Computed values

* Pb3HfZr2O9 (P3m1): PBEsol conduction-band effective mass 0.35 mₑ
* kesterite CZTS: WC atomic volume 19.8 Å³ per atom; vs measured: volume = 20.02 Å³/atom (293 K, diffraction)
* CoAl (Pmm2), started as Pmm2: PBE a 3.070 Å, lattice constant b 4.039 Å, unit-cell parameter c 7.897 Å, density 5.827 g cm⁻³, ⟨d_NN⟩ 2.430 Å, smallest separation between any cobalt atom and another atom 2.388 Å; vs measured: CoAl (Pm-3m): density = 6.04 g/cm³ (given as specific gravity)
* InGaNAs (P3m1, #156): PET-MAD-S 1.6+D3(BJ) (machine-learned potential) bulk modulus 93 GPa
* KCuH2O2 (Amm2, #38), at 6 GPa: PBE atomic volume 10.7 Å³ per atom
* KLaTe2 (R-3m, #166), -1% uniaxial strain parallel to [1-100]: PBEsol (remark: without LO-TO splitting) maximum zone-center phonon frequency (no LO-TO splitting) 148 cm^-1
* GaAlNBi (Pmm2, #25): rSCAN Fermi-surface average of v_F 7.751 10⁵ m/s
* MgInAlO4 (R3m, #160): MACE-MPA-0 (machine-learned potential) bulk modulus 154 GPa
* SnPtS4 (P2/m, #10), using the TiPtS4 cell parameters: r2SCAN+rVV10 calculated minimum direct band gap 1.710 eV
* CdSMoO6, sheet: PBEsol electron affinity 5.53 eV
* K4AgAlSn2 (C2/m, #12): PBEsol density 3.194 g cm⁻³, ⟨d_NN⟩ 3.142 Å, a 8.360 Å, lattice constant b 10.78 Å, unit-cell parameter c 6.106 Å, conventional unit-cell parameter β 92.46 degrees
* AuInCr4Se8 (F-43m, #216): PBEsol atomic volume 21.4 Å³ per atom
* Re2Al (I4/mmm), on the lattice of Au2Al: PBEsol ⟨d_NN⟩ 2.744 Å, ⟨d_NN⟩ (Re site, 14-fold coordination) 2.944 Å
* L12 Pd3Au, (110)-plane biaxial strain: -2%: PBEsol calculated band gap E_g 0.00 eV
* ScInGa2O6 (R3, #146), (0001) plane strained biaxially by -1.5%, remaining dimensions unchanged: LDA average in-plane stress (tensile positive) -8.591 GPa
* TaVN2 (P3m1, #156), -2% uniaxial strain parallel to [0001]: r2SCAN density of states within about 0.4 eV of the Fermi energy 0.536 states/eV per atom, tension-positive uniaxial stress -11.47 GPa